Pd3Fe (Pm-3m) (on the lattice of Ni3Fe) was studied in DFT-PBEsol, where its C12 equals 609.2 GPa, its C44 equals 308.0 GPa, its max. atomic spin moment m_s equals 2.760 μ_B, its isotropic Poisson ratio (VRH) equals 0.364, its polycrystalline longitudinal sound velocity equals 8.052 km/s and its polycrystalline transverse sound velocity equals 3.718 km/s. As measured, unstrained Pd3Fe (Cu3Au type, Pm-3m) has an ordered moment of 2.73 μB (for Fe, 300 K, neutron diffraction and magnetization).

Within PBEsol+D3(BJ)-ATM, ZrGeO4 (#119) (under biaxial strain of +3% in the (110) plane) is found to have a strain-induced change in total energy of 14.87 meV atom⁻¹ and a mean biaxial stress (tension positive) of 6.391 GPa.

Within HSE06+D3(BJ), a 2D sheet of BiTeCl (remark: doubtful) is found to have an ionization energy of 6.37 eV.

orthorhombic MgSiN2 (#33) (under biaxial strain of +1% in the (010) plane) was studied in DFT-PBEsol, where its static dielectric constant κ equals 8.9. When unstrained MgSiN2 (Pna21) is measured, the static permittivity is 10 (powder).